| compound | symmetry | system | expt. | theory | remark | result |
|---|---|---|---|---|---|---|
| Ga<sub>2</sub>AsSb | P3m1 | - | - | PET-MAD-S 1.6 (machine-learned potential) | - | formation enthalpy -0.30 eV/atom |
| K<sub>2</sub>AgLuCl<sub>6</sub> (potassium silver lutetium chloride) | Fm-3m | pressurized to 4 GPa | - | PET-OMat-S (machine-learned potential) | - | mean atomic volume 26.5 A^3/atom |
| CuPt-ordered Ga<sub>2</sub>PAs | - | (11-20)-plane biaxial strain: +1.5% | - | GFN1-xTB (tight binding) | - | strain-induced change in total energy 4.012 meV/atom; avg. in-plane stress (+ = tension) 1.833 GPa |
| ZB InP | - | - | shear modulus = 34.3 GPa (isotropic average of measured elastic constants), Young's modulus = 93.8 GPa (zincblende, isotropic polycrystal average), C11 = 102 GPa (zincblende), C12 = 58 GPa (cubic, single crystal, 298 K), C44 = 46 GPa, Poisson's ratio = 0.292 (isotropic average of measured elastic constants) | GFN1-xTB (tight binding) | - | VRH shear modulus G 26.08 GPa; polycrystalline Young's modulus (Hill) 69.35 GPa; stiffness matrix element C11 91.38 GPa; stiffness matrix element C12 56.17 GPa; stiffness matrix element C44 33.93 GPa; Hill-averaged Poisson ratio 0.330 |
| Cs<sub>3</sub>LuBr<sub>6</sub> (cesium lutetium bromide) | Fm-3m | - | - | DFT (r2SCAN) | - | average electron effective mass 0.39 mₑ |
| Cd<sub>5</sub>ZnS<sub>3</sub>Se<sub>3</sub> | P3m1 | (0001)-plane biaxial strain: +1% | - | DFT (LDA) | - | strain-induced change in total energy 1.302 meV/atom; avg. in-plane stress (+ = tension) 0.950 GPa |
| Au2B3 | P63/mmc | - | - | PET-OMat-S (machine-learned potential) | - | formation enthalpy 0.68 eV/atom |
| K<sub>3</sub>InCl<sub>6</sub> (potassium indium chloride) | Fm-3m | pressurized to 1.5 GPa | K3InCl6 (P21/c) at ambient pressure: volume = 27.65 Å³/atom (295 K, diffraction) | DFT (PBEsol) | - | mean atomic volume 29.4 A^3/atom |
| AlB<sub>5</sub>N<sub>4</sub>P<sub>2</sub> | Cm | - | - | DFT (LDA) | doubtful: it includes the strain energy of another functional's geometry | formation enthalpy -0.58 eV/atom |
| Sc<sub>2</sub>Ge<sub>2</sub>Te<sub>5</sub> | P3m1 | P3m1 atomic arrangement with 14% mixed pairs | - | rev-vdW-DF2 | - | formation enthalpy -0.68 eV/atom |
| Li<sub>2</sub>TaNbO<sub>6</sub> (lithium tantalum niobium oxide) | P4/m | pressurized to 4 GPa | - | DFT (PBEsol) | - | a-axis length 5.313 Å; lattice constant c 3.893 Å; density 5.798 g/cm^3; mean nearest-neighbour distance 2.032 Å; min. Nb–1NN distance 1.946 Å; first-shell Nb bond distance (max.) 1.965 Å |
| Ga<sub>2</sub>AlPAs<sub>2</sub> | P3m1 | (11-20)-plane biaxial strain: -0.75% | - | DFT (PBEsol) | - | hole effective mass (harmonic mean over directions) 0.153 mₑ; strain-induced change in total energy 1.239 meV/atom; avg. in-plane stress (+ = tension) -1.218 GPa |
| InAl2AsP2 | Cm | - | - | PET-OMAD-S (machine-learned potential) | - | Debye temperature from elastic constants 359.4 K |
| InGa<sub>7</sub>PAs<sub>7</sub> | Cm | (001)-plane biaxial strain: +3% | - | hybrid DFT (HSE06) | doubtful: the step to a band edge, which was taken from another method's bands, may not hold here | computed minimum direct energy gap 0.283 eV |
| α-LiAlO<sub>2</sub> | R-3m | -0.5% [0001] uniaxial strain | - | RPBE | without LO-TO splitting | highest phonon wavenumber at q = 0 (without LO–TO splitting) 696 cm-1 |
| ScTaPd2Ge2 | R3m | - | - | BLYP | - | average electron effective mass 1.06 mₑ |
| anatase TiO2 | I41/amd | -3% biaxial strain in the (110) plane | unstrained TiO2 (anatase, I41/amd): highest zone-centre phonon = 639 cm⁻¹ (powder, Raman) | DFT (LDA) | without LO-TO splitting | highest phonon wavenumber at q = 0 (without LO–TO splitting) 658 cm-1 |
| Nd<sub>2</sub>Ti<sub>2</sub>O<sub>5</sub>Se | P4/mmm | - | - | SevenNet-l3i5 (machine-learned potential) | without LO-TO splitting | highest phonon wavenumber at q = 0 (without LO–TO splitting) 646 cm-1 |
| TiMnO4 | Cmmm | - | - | DFT (PBE) | - | density 4.597 g/cm^3; mean nearest-neighbour distance 1.915 Å; a-axis length 6.386 Å; lattice constant c 2.926 Å; average of the 6 shortest interatomic distances from the Ti site 1.962 Å |
| ZrPdNi2Si4 | Pm | +3% biaxial strain in the (001) plane | - | DFT (r2SCAN) | - | near-Fermi-level density of states (DOS, window half-width ≈ 0.4 eV) 0.415 states/eV per atom; strain-induced change in total energy 11.24 meV/atom; avg. in-plane stress (+ = tension) 3.426 GPa |
| Co<sub>4</sub>GeSi | P-6m2 | - | - | DFT (PBEsol) | - | near-Fermi-level density of states (DOS, window half-width ≈ 0.2 eV) 1.067 states/eV per atom |
| GeBiSb3Te7 | P3m1 | - | - | DFT (PBE) | doubtful: it includes the strain energy of another functional's geometry | formation enthalpy -0.14 eV/atom |
| ZrGeSi4O12 | C2 | - | - | MACE-MPA-0+D3(BJ) (machine-learned potential) | - | wavenumber of the lowest-lying optical phonon at the Brillouin zone centre (negative if imaginary) 52.41 cm-1 |
| Rb<sub>3</sub>Mn<sub>2</sub>FeF<sub>9</sub> (rubidium manganese iron fluoride) | P6<sub>3</sub>/mmc | - | - | PBE+U | - | highest spin magnetic moment among all atomic sites 4.660 μ_B |
| W2S3Se | P3m1 | -1% biaxial strain in the (0001) plane | - | DFT (PBE) | - | computed minimum direct energy gap 1.621 eV |
| InPO<sub>4</sub> | P3<sub>1</sub>21 | - | InPO4 (Cmcm): volume = 11.75 Å³/atom (diffraction) | DFT (PBEsol) | - | mean atomic volume 14.0 A^3/atom |
| In<sub>2</sub>Ga<sub>2</sub>Se<sub>3</sub>Te | Cm | (100)-plane biaxial strain: +1% | - | PBE+D3(BJ) | - | mean atomic volume 28.6 A^3/atom |
| NbMoCo<sub>6</sub> intermetallic | P-6m2 | - | - | LDA (VWN) | - | total magnetic moment per atom 0.00 μB/atom |
| Ca2Ge | Fm-3m | - | - | HSE06@PBE | - | computed band-gap energy 1.08 eV |
| AlGaN<sub>2</sub> (aluminum gallium nitride) | P3m1 | -0.5% [1-100] uniaxial strain | - | DFT (PBE) | - | a-axis length 3.162 Å; lattice constant c 5.147 Å; density 4.633 g/cm^3; mean nearest-neighbour distance 1.920 Å; min. N–1NN distance 1.908 Å; first-shell N bond distance (max.) 1.982 Å |
| ScCo4Al8 | I4/mmm | +0.8% biaxial strain in the (110) plane | - | DFT (PBEsol) | - | mean atomic volume 13.7 A^3/atom |
| D022 TaAl<sub>3</sub> | I4/mmm | - | - | DFT (PBEsol) | - | near-Fermi-level density of states (DOS, window half-width ≈ 0.2 eV) 0.158 states/eV per atom; mean carrier speed at the Fermi energy 3.497 10⁵ m/s; VRH shear modulus G 109.6 GPa; polycrystalline Young's modulus (Hill) 260.4 GPa; stiffness matrix element C11 260.1 GPa; stiffness matrix element C12 102.6 GPa |